We ran MACE-MPA-0 (machine-learned potential) on CaLaRhPt (space group Amm2, #38) and found that its GH is 25.02 GPa, its E_Hill is 67.12 GPa, its Poisson's ratio νH in the Hill approximation is 0.342, its aggregate compressional wave velocity VP is 3.531 km/s, its transverse sound velocity vt of the polycrystalline aggregate is 1.732 km/s and its ΘD (elastic) is 201.5 K.

When half-Heusler MgPtSb is calculated with MS1, the enthalpy of formation is -0.80 eV atom⁻¹.

When face-centered cubic palladium (ε = +3.6% along [110], all other strain components zero) is calculated with GGA-PBEsol, the density of states within about 0.2 eV of the Fermi energy is 2.244 states/eV per atom, the average vF is 2.902 10⁵ m/s, the Drude plasma energy ħω_p averaged over directions is 7.278 eV, the direction-averaged resistivity scaling figure of merit (ρ0λ) is 4.203 10⁻¹⁶ Ω m², the strain energy Es is 15.06 meV per atom and the uniaxial stress (tension positive) is 8.516 GPa. In the lab, unstrained Pd (Fm-3m) shows a plasma energy of 5.46 eV (Drude fit by eye to infrared optical constants).

We ran LDA on Na4ZnAs2 (space group R-3m, #166) and found that its enthalpy of formation is -0.39 eV atom⁻¹.